Simulation summary

compound  symmetry  case  method  result  expt.
orthorhombic SbN2F5  No. 71  -  DSH+SOC  calculated lowest direct bandgap 11.23 eV  -
monoclinic ZrTiO4 (zirconium titanate)  No. 5  +3% biaxial strain in the (001) plane  SCAN  calculated lowest direct bandgap 3.733 eV  unstrained ZrTiO4 (alloy, Pbcn): band gap 3.65 eV (diffuse reflectance at room temperature)
Zn2AlBiO6  R3  -  HSE06  calculated lowest direct bandgap 2.310 eV  -
tetragonal LaYO2Te  No. 107  -  sX-LDA  calculated lowest direct bandgap 2.679 eV  -
CuBiS2  Pnma  -2.4% uniaxial strain along [001], other dimensions held  r2SCAN  calculated lowest direct bandgap 0.841 eV  unstrained CuBiS2 (Pnma): band gap 1.65 eV (approximate value)
monoclinic Pb4Cd2S3Se3  No. 12  +2.25% uniaxial strain along [010], other dimensions held  HSE06  calculated lowest direct bandgap 1.117 eV; energy relative to the unstrained structure 3.837 meV per atom; tension-positive uniaxial stress 2.057 GPa  -
Ge2S3Se  Pm  +2% biaxial strain in the (100) plane, other dimensions held  HSE06  calculated lowest direct bandgap 1.140 eV  -
monoclinic CsKBe2Br6 (cesium potassium beryllium bromide)  No. 8  -  PBEsol  calculated lowest direct bandgap 4.515 eV  -
monoclinic PbZn4Te2Se3  No. 8  on the lattice of PbCd4Te2Se3  evGW@r²SCAN  calculated lowest direct bandgap 2.520 eV  -
Ga2O3  Pbcn  +0.5% biaxial strain in the (010) plane  HSE06  calculated lowest direct bandgap 4.441 eV; energy relative to the unstrained structure 0.621 meV per atom; mean biaxial stress (tension positive) 2.113 GPa  unstrained Ga2O3 (β, C2/m): smallest direct gap 4.9 eV (ARPES)
SrNiF6  R-3m  -4.5% biaxial strain in the (11-20) plane  PBEsol+SOC  calculated lowest direct bandgap 1.503 eV  -
cubic Al3BN4  No. 215  +0.5% biaxial strain in the (110) plane  r²SCAN+D4  calculated lowest direct bandgap 3.908 eV  -